First-principles data

| crystal | space group | system | experimental value | theory | remark | result |
|---|---|---|---|---|---|---|
| calcite-type AlBO3 | R-3c | - | a = 4.464, c = 13.745 Å (diffraction) | r2SCAN | - | density 3.606 g cm⁻³; mean nearest-neighbor separation 1.488 Å; cell parameter a 4.465 Å; cell parameter along the c axis 13.73 Å; avg. NN distance at the Al site (6 neighbors) 1.923 Å |
| orthorhombic ordered Ga$_{0.2}$Al$_{0.8}$P | Imm2, No. 44 | - | - | LDA | - | density 2.752 g cm⁻³; mean nearest-neighbor separation 2.351 Å; cell parameter a 3.845 Å; unit cell dimension b 19.21 Å; cell parameter along the c axis 5.431 Å; avg. NN distance at the P site (4 neighbors) 2.353 Å |
| tetragonal Nb$_4$N$_3$ | - | - | a = 4.386, c = 8.683 Å (γ); NbN0.75 (alloy, tetragonal, I4/mmm): density 8.32 g/cm³ (300 K, 42.9 at.% N) | LDA | - | density 8.562 g cm⁻³; mean nearest-neighbor separation 2.143 Å; cell parameter a 4.336 Å; cell parameter along the c axis 8.534 Å; average distance from the Nb site to the atoms in its nearest-neighbour shell 2.159 Å |
| trigonal CdNiO$_2$ (cadmium nickel oxide) | P3m1, No. 156 | - | - | LDA | - | density 6.604 g cm⁻³; mean nearest-neighbor separation 1.953 Å; cell parameter a 3.259 Å; cell parameter along the c axis 5.553 Å; avg. NN distance at the Ni site (4 neighbors) 1.921 Å |
| trigonal Mo1 Nb1 S1 Se3 | P3m1, No. 156 | - | - | PBE+D3(BJ) | - | density 6.417 g cm⁻³; mean nearest-neighbor separation 2.520 Å; cell parameter a 3.313 Å; cell parameter along the c axis 12.46 Å; avg. NN distance at the Nb site (6 neighbors) 2.574 Å |
| SrMg2As2 | P-3m1 | - | - | r2SCAN | - | density 3.800 g cm⁻³; mean nearest-neighbor separation 2.779 Å; cell parameter a 4.411 Å; cell parameter along the c axis 7.421 Å; avg. NN distance at the Mg site (4 neighbors) 2.681 Å |
| trigonal B3 Ga2 In1 N6 | P3m1, No. 156 | - | - | PBE | - | density 5.452 g cm⁻³; mean nearest-neighbor separation 1.706 Å; cell parameter a 2.956 Å; cell parameter along the c axis 14.92 Å; avg. NN distance at the In site (4 neighbors) 2.065 Å |
| Sc3TiN4 | Pm-3m | - | - | PBE | - | density 4.520 g cm⁻³; mean nearest-neighbor separation 2.222 Å; cell parameter a 4.443 Å; avg. NN distance at the Ti site (6 neighbors) 2.222 Å |
| tetragonal LuGa$_3$Te$_4$ (lutetium gallium telluride) | I422, No. 97 | - | - | r2SCAN | - | density 6.998 g cm⁻³; mean nearest-neighbor separation 2.894 Å; cell parameter a 7.812 Å; cell parameter along the c axis 6.956 Å; avg. NN distance at the Lu site (14 neighbors) 3.512 Å |
| tetragonal Al3 N3 O4 Ti2 | I$\bar{4}$m2, No. 119 | - | - | PBEsol | - | density 3.653 g cm⁻³; mean nearest-neighbor separation 1.919 Å; cell parameter a 3.792 Å; cell parameter along the c axis 17.88 Å; average distance from the Al site to the atoms in its nearest-neighbour shell 2.577 Å |
| PdNi5Sn2 | Pmm2 | - | - | PBE | - | density 9.698 g cm⁻³; mean nearest-neighbor separation 2.593 Å; cell parameter a 4.334 Å; unit cell dimension b 5.508 Å; cell parameter along the c axis 4.571 Å; avg. NN distance at the Ni site (12 neighbors) 2.675 Å |
| trigonal Al3 B5 Sb8 | P3m1, No. 156 | - | - | PBE+D3(BJ) | - | density 5.798 g cm⁻³; mean nearest-neighbor separation 2.276 Å; cell parameter a 3.696 Å; cell parameter along the c axis 26.86 Å; average distance from the Sb site to the atoms in its nearest-neighbour shell 2.499 Å |
| Li6FeCl8 | Fm-3m | - | a = 10.311 Å (neutron powder diffraction) | PBE | - | density 2.300 g cm⁻³; mean nearest-neighbor separation 2.535 Å; cell parameter a 10.32 Å; avg. NN distance at the Fe site (6 neighbors) 2.482 Å |
| monoclinic Mg1 Se1 Te2 Zn2 | Cm, No. 8 | - | - | r2SCAN | - | density 4.826 g cm⁻³; mean nearest-neighbor separation 2.573 Å; cell parameter a 15.89 Å; unit cell dimension b 4.294 Å; cell parameter along the c axis 10.24 Å; conventional unit-cell parameter β 105.4 ° |
| B2 RuGa | - | - | a = 3.01 Å (diffraction) | PBE | - | density 10.21 g cm⁻³; mean nearest-neighbor separation 2.623 Å; cell parameter a 3.029 Å; avg. NN distance at the Ga site (8 neighbors) 2.623 Å |
| orthorhombic P1 Sb1 Si1 Zn1 | I2$_1$2$_1$2$_1$, No. 24 | - | - | PBEsol | - | density 4.528 g cm⁻³; mean nearest-neighbor separation 2.387 Å; cell parameter a 5.626 Å; unit cell dimension b 5.719 Å; cell parameter along the c axis 11.22 Å; avg. NN distance at the Si site (4 neighbors) 2.422 Å |
| trigonal Al1 As1 P1 Sb1 | P3m1, No. 156 | - | - | PBEsol | - | density 3.957 g cm⁻³; mean nearest-neighbor separation 2.485 Å; cell parameter a 3.878 Å; cell parameter along the c axis 8.205 Å; avg. NN distance at the Sb site (4 neighbors) 2.890 Å |
| rhombohedral Bi$_2$S$_3$ (bismuth sulfide) | R$\bar{3}$m, No. 166 | - | Bi2S3 (bismuthinite, stibnite type, Pnma): density 6.8081 g/cm³ (299 K, X-ray diffraction) | r2SCAN | - | density 6.964 g cm⁻³; mean nearest-neighbor separation 2.753 Å; cell parameter a 3.948 Å; cell parameter along the c axis 27.24 Å; avg. NN distance at the S site (6 neighbors) 2.765 Å |
| trigonal ordered NbS$_{1.5}$Se$_{0.5}$ | P$\bar{3}$m1, No. 164 | 20% unlike-species pairs, P$\bar{3}$m1 ordering | - | PBE+D3(BJ) | - | density 5.168 g cm⁻³; mean nearest-neighbor separation 2.486 Å; cell parameter a 3.333 Å; cell parameter along the c axis 24.11 Å |
| InGaSbAs | P3m1 | - | - | PBE | - | density 5.304 g cm⁻³; mean nearest-neighbor separation 2.595 Å; cell parameter a 4.373 Å; cell parameter along the c axis 7.206 Å; avg. NN distance at the Sb site (4 neighbors) 2.733 Å |
| SnSTe | P-3m1 | - | - | PBE+D3(BJ) | - | density 5.761 g cm⁻³; mean nearest-neighbor separation 2.773 Å; cell parameter a 3.846 Å; cell parameter along the c axis 12.53 Å; avg. NN distance at the Sn site (6 neighbors) 2.960 Å |
| monoclinic As1 Au1 P2 S7 | C2, No. 5 | - | - | PBEsol | - | density 3.593 g cm⁻³; mean nearest-neighbor separation 2.088 Å; cell parameter a 7.909 Å; unit cell dimension b 11.53 Å; cell parameter along the c axis 5.926 Å; conventional unit-cell parameter β 107.3 ° |
| CuAu-I-type GaAs$_{0.5}$Sb$_{0.5}$ | - | - | - | PBE | doubtful | density 5.197 g cm⁻³ |
| orthorhombic ordered PbS$_{0.5}$Se$_{0.5}$ | Imma, No. 74 | - | - | PBE | - | density 7.636 g cm⁻³; mean nearest-neighbor separation 3.037 Å; cell parameter a 8.646 Å; unit cell dimension b 12.23 Å; cell parameter along the c axis 8.647 Å |